Calculated properties

Formula  Space group  System  Theory  Volume [Å³ per atom]  measured
cubic Li2MgPb intermetallic  Fm-3m  -  DFT (PBEsol)  19.1  volume = 19.49 Å³/atom (diffraction)
orthorhombic BNbO4  Cmmm  -  rev-vdW-DF2  9.5  BNbO4 (I41/amd): volume = 8.81 Å³/atom (diffraction)
IrRhCo2  Cm  -  PET-OMat-S (machine-learned potential)  12.6  -
rock salt ScN  -  -  DFT (PBEsol)  11.1  volume = 10.94 Å³/atom (diffraction)
hexagonal HfN (hafnium nitride)  P6_3/mmc  15 GPa  PET-OMAD-S (machine-learned potential)  10.8  HfN (Fm-3m) at ambient pressure: volume = 11.53 Å³/atom (diffraction)
orthorhombic CuS2 (copper sulfide)  Cmcm  20 GPa  DFT-LDA  12.6  CuS2 (P21) at ambient pressure: volume = 15.46 Å³/atom (293 K, diffraction)
Si  Pm-3m  -  DFT (PBEsol)  15.9  Si (Fd-3m): volume = 20.02 Å³/atom (298 K, diffraction)
tetragonal CaMnPb2 intermetallic  I-4m2  +2% (001) biaxial strain  DFT (PBE)  27.3  -
tetragonal HfZrSi2O8  I-4m2  +1.2% axial strain in the [100] direction  DFT (PBEsol)  10.9  -
monoclinic HfTiO4 (hafnium titanium oxide)  C2  -  optB88-vdW  13.0  -
hexagonal close-packed La  -  +0.8% (0001) biaxial strain  DFT (PBEsol)  34.9  unstrained La (Fm-3m): volume = 37.03 Å³/atom (diffraction)
orthorhombic TaVO5 (tantalum vanadium oxide)  Pmn2_1  +1.6% (010) biaxial strain  DFT (PBE)  13.5  unstrained TaVO5 (Pnma): volume = 16.19 Å³/atom (diffraction)
tetragonal HfZr2SiO8  I-4  -  DFT (PBEsol)  10.6  -
CuAu-ordered InGaSb2  -  -  DFT (r2SCAN)  32.0  -
full-Heusler Co2MnGa  -  -  DFT (r2SCAN)  11.4  -
hexagonal CuAl3 intermetallic  P6_3/mmc  -  PET-OMAD-S (machine-learned potential)  15.5  -
HfW2TiO8  P2/m  -2.4% biaxial strain in the (001) plane  DFT (PBEsol)  11.1  -
ThCr2Si2-type KNi2Se2  I4/mmm  at 4.5 GPa  PET-MAD-S 1.6 (machine-learned potential)  18.2  KNi2Se2 (I4/mmm) at ambient pressure: volume = 20.49 Å³/atom (300 K, diffraction)
monoclinic Ti3IrSi4 (titanium iridium silicide)  Pm  -1.5% axial strain in the [100] direction  DFT (r2SCAN)  14.3  -
WMo3S8  Imm2  -0.5% biaxial strain in the (010) plane  MACE-MPA-0+D3(BJ) (machine-learned potential)  17.7  -
tetragonal Ba2TiSnO6 (barium titanium tin oxide)  P4/mmm  -0.5% (001) biaxial strain  DFT-LDA  13.0  -
trigonal CoNiPI  P3m1  -  PET-OMat-S (machine-learned potential)  20.2  -
monoclinic GaAlP2 (gallium aluminum phosphide)  Pm  Pm ordered phase, 56% dissimilar pairs  GFN1-xTB (tight binding)  21.9  -
monoclinic TiRu3O8 (titanium ruthenium oxide)  P2/m  -  DFT (PBEsol)  10.3  -